First-principles data

LAK gives ZnSnSiO<sub>5</sub> [C2/c] an average electron effective mass of 0.35 m₀. PET-OMat-S (machine-learned potential) gives BaSrTiMnSe<sub>6</sub> [P3m1] a highest Gamma-point phonon wavenumber of the calculated cell of 279.4 cm^-1. MACE-MPA-0 (machine-learned potential) gives S substituting for Te (site 1 of 4) in Cd6HgSe3Te4 [Imm2] (1 in 8) an energy of substitution of -0.25 eV. MACE-MPA-0 (machine-learned potential) predicts that Cs<sub>3</sub>PtO<sub>4</sub> (cesium platinum oxide) [I4/mmm] (remark: without LO-TO splitting) has an ω<sub>max</sub>(Γ) of 700 cm^-1. PET-MAD-S 1.6+D3(BJ) (machine-learned potential) gives GaAl<sub>4</sub>BP<sub>6</sub> [Cm] a ΔH<sub>f</sub> of -0.52 eV atom⁻¹. MACE-MPA-0 (machine-learned potential) predicts that CaWO4 [I41/a] has a V/N of 13.7 A^3/atom. As measured, it has a volume of 13.03 Å³/atom (diffraction). DFT-r2SCAN gives the (010) surface plane of TiFeSi (titanium iron silicide) [Pnma] (5.8 Å thick film) a density of states within about 0.2 eV of the Fermi energy of 0.834 states/eV per atom. DFT-r2SCAN predicts that a neutral vacant oxygen site (Va<sub>O</sub>) (next to 2 Al) in Ca<sub>2</sub>AlO<sub>4</sub> (calcium aluminum oxide) [I4/mmm] (35-atom supercell, referenced to the pure elements) has a ΔE<sub>f</sub> of -0.50 eV. SCAN+rVV10 predicts that the Ce-Y-Cd compound Ce<sub>2</sub>YCd<sub>9</sub> [Immm] (remark: doubtful: it includes the strain energy of another functional's geometry) has a ΔH<sub>f</sub> of -0.31 eV atom⁻¹. rVV10 gives the Pd-Ni-Sn compound PdNi<sub>2</sub>Sn [P4/mmm] (remark: doubtful: it includes the strain energy of another functional's geometry) a ΔH<sub>f</sub> of -0.19 eV atom⁻¹. DFT-r2SCAN predicts that the (10-11) surface plane of Cu<sub>2</sub>Sb<sub>3</sub> (copper antimonide) [R-3c] (5.6 Å thick film) (remark: doubtful) has a density of states within about 0.2 eV of the Fermi energy of 0.261 states/eV per atom. DFT-PBEsol gives the (110) surface plane of Hf-Mn-Ir compound Hf<sub>2</sub>MnIr [P4/mmm] (11.2 Å thick film) a density of states within about 0.2 eV of the Fermi energy of 0.635 states/eV per atom, a spin polarisation of the electronic states near the Fermi level of -41.33 % and a maximum site-projected spin moment of 2.529 μB. GW (G₀W₀@r2SCAN) gives sodium on the lithium site (Na<sub>Li</sub>) (next to 4 Li and 4 Si) in Li<sub>2</sub>ZnSi (lithium zinc silicide) [F-43m] (on 1 of 16 sublattice sites) a theoretical largest spacing between adjacent energy levels near the Fermi level of 0.504 eV and a theoretical gap between the highest occupied and lowest unoccupied levels of 0.504 eV. DFT-HSE06 predicts that the (11-20) surface of YScCS [R3m] (5.3 Å film) has a theoretical band gap E<sub>g</sub> of 0.87 eV. DFT-HSE06 gives Ga<sub>5</sub>N<sub>3</sub>SeS<sub>2</sub> [Pmm2] a theoretical band gap E<sub>g</sub> of 0.00 eV. MACE-MPA-0+D3(BJ) (machine-learned potential) gives bismuth on the arsenic site (Bi<sub>As</sub>) in CuGa<sub>3</sub>As<sub>2</sub>Se<sub>2</sub> [P-4m2] (on 1 of 8 sublattice sites) an energy of substitution of 1.25 eV.